Computed values

Ti3PtAl2C (space group Fd-3m) by r²SCAN => electric field gradient (EFG) V_zz at titanium nuclei -5.09 ×10²¹ V/m², Ti quadrupolar asymmetry parameter η_Q 0.38, Ti quadrupolar coupling constant C_Q (absolute value) 30.4 MHz, highest ν_NQR(Ti) 6.41 MHz, electric field gradient (EFG) V_zz at aluminum nuclei 0.22 ×10²¹ V/m², Al quadrupolar asymmetry parameter η_Q 0.00
KCuTiSeS2 (space group P21/m) by r²SCAN => mean K Bader volume 20.6 Å³, mean Cu Bader volume 12.7 Å³, mean Ti Bader volume 9.2 Å³, mean Se Bader volume 31.4 Å³, mean S Bader volume 27.4 Å³
BrCl4CoGa (space group P-1, No. 2) by HSE06 => theoretical band gap 3.90 eV
Cu2Pt5Y2Zn (space group P4/mbm, No. 127) by r²SCAN => unscreened free-electron (Drude) plasma energy 3.41 eV, lowest of the three principal unscreened plasma energies 2.93 eV, lowest plasmon excitation energy 12.93 eV, plasmonic figure of merit −ε′/ε″ at 633 nm 0.14, solar energy absorption of an opaque layer 38 %, daylight transmission at 10 nm thickness 20 %
NiSc (space group Pnma, No. 62) by r²SCAN => density of electronic states at ε_F 0.70 per eV per atom
AlBaO6Os (space group P312, No. 149) by r²SCAN => conduction-band density-of-states effective mass 13 mₑ, effective conduction band density of states (300 K) 1.2e+21 cm⁻³, energy separation to the next conduction band of the same spin 0.03 eV, hole effective mass 4.8 mₑ, valence-band density-of-states effective mass 4.2 mₑ, effective density of states in the valence band at 300 K 2.1e+20 cm⁻³
GaRh4Sn3Sr2 (space group P-4m2, No. 115) by r²SCAN => reflectivity at 450 nm 52 %, reflectivity at 550 nm 55 %, reflectivity at 633 nm 58 %, reflectivity at 650 nm 59 %
Li3Tl3PdO8 (space group R-3m) by r2SCAN shifted to the HSE06 gap => real part of the refractive index at 589 nm with the electric field perpendicular to c 2.53, refractive index n_c at 589 nm 2.31
Cl9Cs3Mn2Zn (space group R3m, No. 160) by r2SCAN+U+rVV10 => CBM effective mass 0.79 mₑ
Cs4O4Po (space group P-1, No. 2) by r2SCAN+SOC => spin-orbit-induced spin splitting in the valence band 0.00 meV, valence-band spin-splitting coefficient α 0.00 eV Å, magnitude of the conduction-band spin splitting 0.00 meV, linear spin-splitting coefficient of the conduction band 0.00 eV Å
GdMg2 (space group Fd-3m) by r²SCAN => mean atomic volume 26.5 Å³/atom; vs observed: volume = 26.04 Å³/atom (diffraction)
BaLaMnNbO6 (space group P1, No. 1) by r2SCAN+U => mean atomic volume 13.7 Å³/atom